DFT results

Calculations on Sc4N2S3 (C2/m) with r2SCAN meta-GGA (remark: without LO-TO splitting) yield a top optical phonon of 733 cm-1. Calculations on NaHP2O6 (Cc) with r2SCAN meta-GGA (remark: without LO-TO splitting) yield a top optical phonon of 1620 cm-1. With PBE+U, we obtain for VZrF6 (Fm-3m) (remark: without LO-TO splitting) a top optical phonon of 611 cm-1. Calculations on LiNbO3-type manganese metatitanate with PBE+U (remark: without LO-TO splitting) yield a top optical phonon of 749 cm-1. Experiment gives MnTiO3 (ilmenite, R-3) a highest zone-centre phonon of 684 cm⁻¹ (ceramic, 300 K, Raman spectroscopy).